r2SCAN+U+rVV10 run on rhombohedral Co3 Mn1 O8 [#166] finished: size of the Mn NMR quadrupolar coupling CQ = 19.1 MHz, highest pure quadrupole resonance frequency of manganese = 5.65 MHz
DFT (r2SCAN) run on Hf2ZrPt [P4/mmm] finished: bandwidth of hyperbolic dispersion = 0.00 eV, average interband ε₂ between 800 and 2500 nm = 46
hybrid DFT (HSE06) run on orthorhombic-I ZrO2 [Pbca] finished: calculated smallest direct gap = 5.52 eV, calculated band gap in the presence of spin-orbit coupling = 5.38 eV [observed: ZrO2 (monoclinic, P21/c): smallest direct gap = 5.3 eV (electron energy loss spectroscopy); ZrO2 (phase not stated): band gap = 5.8 eV (gate oxide)]
r2SCAN+rVV10 run on monoclinic Cu1 K2 Te2 [#12] finished: L* = 36, a* (CIELAB colour) = 26, CIE 1976 b* coordinate = -10, C* value in CIELAB color space = 28
r2SCAN shifted to the HSE06 gap run on trigonal Hf1 La1 Nb1 O6 [#163] finished: static index of refraction (electronic only) = 2.03, ε∞ = 4.14, refractive index at 589 nm = 2.08, birefringence Δn at long wavelengths = 0.080, optical anisotropy Δn (589 nm) = 0.086, Abbe no. = 33
DFT (r2SCAN) run on tetragonal Al1 Co1 Zr4 [#97] finished: unscreened free-electron (Drude) plasma energy = 2.49 eV, minimum unscreened plasma energy over polarizations = 2.07 eV, lowest plasmon energy = 16.53 eV, −Re(ε)/Im(ε) at a wavelength of 633 nm = 0.28, solar absorptance of an opaque sample = 36 %, VLT (10 nm film) = 24 %
r2SCAN+rVV10 run on triclinic Ag2 Cl8 Ir1 Rb1 [#2] finished: nearest-neighbour Ir–Cl distance = 2.32 Å, nearest-neighbour Ag–Cl distance = 2.47 Å, nearest-neighbour Rb–Cl distance = 3.24 Å
DFT (r2SCAN) run on rhombohedral Be1 Ce2 Rh3 [#166] finished: real relative permittivity (n² − k²) at 633 nm = 7.9, imaginary part of the dielectric function at 633 nm = 33
DFT (r2SCAN) run on Ca2La2RhPt2 [C2/m] finished: average QTAIM charge of Ca = 1.31 e, average QTAIM charge of La = 1.39 e, average QTAIM charge of Rh = -1.86 e, average QTAIM charge of Pt = -1.77 e
DFT (r2SCAN) run on hexagonal C3 Hf4 In1 [#194] finished: interband contribution to ε2 at 0.5 eV = 34, interband contribution to ε2 at 0.75 eV = 28, interband contribution to ε2 at 1 eV = 20, interband contribution to ε2 at 1.25 eV = 17, interband contribution to ε2 at 1.5 eV = 19, interband contribution to ε2 at 2 eV = 21
DFT (r2SCAN) run on monoclinic Au1 Pd6 Zn1 [#12] finished: 11 component of the elastic stiffness tensor in Voigt notation = 234 GPa, 12 component of the elastic stiffness tensor in Voigt notation = 155 GPa, 13 component of the elastic stiffness tensor in Voigt notation = 128 GPa, 22 component of the elastic stiffness tensor in Voigt notation = 209 GPa, 23 component of the elastic stiffness tensor in Voigt notation = 161 GPa, 33 component of the elastic stiffness tensor in Voigt notation = 235 GPa
DFT (r2SCAN) run on LaMg2MnN4 [Pmn21] finished: hydrostatic pressure coefficient of the energy gap = 5.8 meV/GPa, calculated derivative of the band gap with respect to ln V = -0.69 eV, calculated rate of change of the minimum vertical gap with the natural logarithm of volume = -1.23 eV, normalized volume derivative of the magnetic moment, (V/M)(dM/dV) = 0.29, inverse volume compressibility = 120 GPa
r2SCAN+U run on Ba3YFe2O9 [P3m1] finished: DOS effective mass md* of the conduction band = 6.5 m₀, effective conduction band density of states (300 K) = 4.1e+20 cm^-3, separation between the lowest conduction band and the next one of the same spin = 0.13 eV, separation between Ec↑ and Ec↓ = 0.48 eV, mh = 8.3 m₀, hole density-of-states effective mass = 9.2 m₀
DFT (r2SCAN) run on rhombohedral Ag2 Au1 Ca4 [#166] finished: incompressibility = 34 GPa
r2SCAN with spin–orbit coupling run on tetragonal ordered Ba0.2Sr0.4Ca0.4F2 [#139] finished: spin splitting ΔEVB = 0.00 meV, linear-in-k valence-band spin-splitting parameter = 0.00 eV Å, conduction-band spin splitting = 0.00 meV, conduction-band spin-splitting coefficient α = 0.00 eV Å
DFT (r2SCAN) run on trigonal C2 Ca2 Ir1 [#164] finished: interband contribution to ε2 at 0.5 eV = 5.0, interband contribution to ε2 at 0.75 eV = 6.6, interband contribution to ε2 at 1 eV = 9.1, interband contribution to ε2 at 1.25 eV = 7.2, interband contribution to ε2 at 1.5 eV = 15, interband contribution to ε2 at 2 eV = 6.8
DFT (r2SCAN) run on YBi(AsO4)2 [I-4m2] finished: ΔE(VB1–VB2) = 1.12 eV
r2SCAN+rVV10 shifted to the HSE06 gap run on rhombohedral ordered Mg0.25Cd0.75Cl2 [#166] finished: direct absorption onset at α = 1 μm⁻¹ = 5.35 eV, calculated onset–gap separation (E_onset − E_gap) = 0.25 eV, direct absorption onset at α = 10 μm⁻¹ = 6.05 eV, α_dir(589 nm) = 0.00 per μm, η_max of an ideal 0.5 μm thick solar cell (direct transitions only) = 0.0 %
DFT (r2SCAN) run on rhombohedral Au4 Sc3 Y1 [#166] finished: incompressibility = 102 GPa
DFT (r2SCAN) run on trigonal Ca3 Cu4 Sb4 [#164] finished: total DOS at the Fermi energy calculated with SOC = 0.31 per eV per atom
DFT (r2SCAN) run on monoclinic As4 Rh4 Ti1 Zr2 [#6] finished: plasma energy = 1.81 eV, vF,rms = 1.68 ×10⁵ m/s, product of electrical resistivity ρ and carrier mean free path λ = 28.6 ×10⁻¹⁶ Ω m², minimum unscreened plasma frequency = 1.29 eV, ħω_p (max) = 2.45 eV, resistivity scaling figure of merit ρλ for the best axis = 17.9 ×10⁻¹⁶ Ω m²
DFT (r2SCAN) run on Ag6GaAl [P4/mmm] finished: maximum ρλ over the transport axes = 9.90 ×10⁻¹⁶ Ω m²
DFT (r2SCAN) run on orthorhombic Au2 Bi1 Pb1 [#38] finished: average QTAIM charge of Au = -0.57 e, average QTAIM charge of Pb = 0.61 e, average QTAIM charge of Bi = 0.53 e
r2SCAN+U run on trigonal Cr1 Nb1 O6 Pb1 [#163] finished: volume per atom = 11.8 A^3/atom